Calculated properties

In experiments on Sn (I41/amd), the volume is 27.06 Å³/atom (298 K, diffraction). PET-OMat-S (machine-learned potential) predicts that simple cubic tin has an atomic volume of 29 Å³ per atom. Experimentally, BaMnSb2 (I4/mmm) has an ordered moment of 3.95 μB (for Mn, at 4 K, by neutron diffraction, on a single crystal). r²SCAN predicts that BaMnSb2 (I4/mmm) (+0.75% uniaxial strain parallel to [110]) has a maximum site-projected spin moment of 4.158 μB, a strain energy per atom of 0.302 meV atom⁻¹ and a uniaxial stress (+ tensile, − compressive) of 0.457 GPa. PBEsol gives SnPbSi6 (R3m) (keeping the SnGeSi6 lattice) a frequency of the lowest Γ-point optical mode (negative values denote imaginary frequencies) of 38.32 cm^-1. LDA gives Al3GaO6 (R3) an atomic volume of 9 Å³ per atom. PBEsol gives FeCoPt (C2/m) (under biaxial strain of +3% in the (100) plane, other dimensions fixed) a density of states within about 0.2 eV of the Fermi energy of 0.984 states/eV per atom, a degree of spin polarisation around EF of -66.93 %, a maximum site-projected spin moment of 2.817 μB and a mean in-plane stress σ∥ (positive = tensile) of 13.45 GPa. PET-MAD-S 1.6 (machine-learned potential) predicts that GeSi5 (Imm2) (+2.4% shear strain between [100] and [001]) has a strain energy per atom of 2.729 meV atom⁻¹ and a stress in shear of 1.679 GPa. PBEsol gives Ti4C3N (Pm-3m) an incompressibility of 276 GPa. PBE gives WTeO6 (R-3) ((0001) in-plane biaxial strain of +1%) a strain energy per atom of 0.500 meV atom⁻¹ and a mean in-plane stress σ∥ (positive = tensile) of 1.023 GPa. PBE predicts that MnFe4Co2Ni3 (P4mm) has a magnetization M of 1.5 μB per atom. PBEsol gives Li4CuF5 (I4/mmm) (remark: without LO-TO splitting) a top zone-centre optical mode of 566 cm^-1. LDA gives D022 vanadium trialuminide (I4/mmm) ((001) in-plane biaxial strain of +3.6%) (remark: without LO-TO splitting) a top zone-centre optical mode of 340 cm^-1. PBE predicts that GeSi2O6 (C2) (+3% biaxial strain in the (001) plane) has a computed min. direct gap of 4.896 eV. PBE gives TaWC2 (P4/mmm) an atomic volume of 11 Å³ per atom. Experimentally, GaAs (F-43m) has a formation enthalpy of -17 kcal/mol (298 K). r²SCAN gives wurtzite gallium arsenide (P63mc) a formation enthalpy of -0.4 eV per atom. SevenNet-0 (machine-learned potential) gives AuCuSn2 (P-3m1) a formation enthalpy of -0.1 eV per atom. In the lab, TeO3 (R-3c) shows a = 4.908, c = 13.061 Å (diffraction) and a density of 5.08 g/cm³ (288 to 298 K). PBEsol gives tellurium trioxide (TeO3) (R-3c) a unit-cell edge length a of 4.965 Å, a c lattice constant of 13.13 Å, a D_calc of 6.241 g/cm³, a mean nearest-neighbour (NN) spacing of 1.934 Å, a shortest O nearest-neighbour distance of 1.934 Å and a longest O–neighbour distance in the first coordination sphere of 1.934 Å. PBE gives ZrVN2 (P4/mmm) (remark: not the ground state) a D_calc of 6.536 g/cm³, a mean nearest-neighbour (NN) spacing of 2.210 Å, a unit-cell edge length a of 3.126 Å, a c lattice constant of 4.424 Å and an average of the 6 shortest interatomic distances from the V site of 2.211 Å. LDA predicts that copper gallium sulfide (CuGaS2) (P4/mmm) (+3% uniaxial strain parallel to [001]) has a density of states within about 0.2 eV of the Fermi energy of 0.375 states/eV per atom, an avg. Fermi velocity vF of 7.002 10⁵ m/s, a strain energy per atom of 7.613 meV atom⁻¹ and a uniaxial stress (+ tensile, − compressive) of 5.004 GPa. When NaI (Fm-3m) is measured, the static permittivity is 7.3 (single crystal, 293 K, at 1 kHz). PBE+D3(BJ) gives sodium iodide (NaI) (P63/mmc) an εs of 5. PBEsol gives Co3Pd (Imm2) (spins alternating (100) planes) an atomic volume of 12 Å³ per atom. HSE06@PBE gives tetragonal potassium hexabromostannate (ε = +2% along [100], all other strain components zero) a computed min. direct gap of 2.591 eV. PBE+D3(BJ) gives ReSeTe (R3m) an atomic volume of 21 Å³ per atom. PET-OMat-S (machine-learned potential) gives Ti3MoSi3Ge (Pm) an atomic volume of 15 Å³ per atom. revPBE+D3 gives Cd2STe (P3m1) (remark: without LO-TO splitting) a top zone-centre optical mode of 260 cm^-1. In the lab, ScCrO3 (Pnma) shows an ordered moment of 2.7 μB (for Cr, at 1.5 K, by neutron diffraction, on a powder). HSEsol predicts that scandium chromite (ScCrO3) (R3c) (moments aligned ferromagnetically) has a maximum site-projected spin moment of 2.896 μB. Measurements on unstrained V4Zn5 (I4/mmm) find a volume of 14.22 Å³/atom (diffraction). MACE-MPA-0 (machine-learned potential) gives V4Zn5 (I4/mmm) (+0.8% biaxial strain in the (001) plane) an atomic volume of 14 Å³ per atom. PBE gives TiCrO3 (R32) (+3% biaxial strain in the (0001) plane, other dimensions held) a magnetization M of 0.4 μB per atom. PBEsol gives NiCu (Amm2) an atomic volume of 11 Å³ per atom. r²SCAN predicts that ZrMoTe8 (P422) has a computed band gap Eg of 0.0 eV. SCAN predicts that an atomically thin sheet of PbSnI4 has a CBM depth below vacuum of 4.0 eV. r²SCAN gives FePdNi (Imm2) a computed band gap Eg of 0.0 eV. PBE gives MnCoPdCu (Pmm2) a density of states within about 0.2 eV of the Fermi energy of 0.796 states/eV per atom, an avg. Fermi velocity vF of 3.030 10⁵ m/s, a degree of spin polarisation around EF of -60.88 % and a maximum site-projected spin moment of 3.506 μB.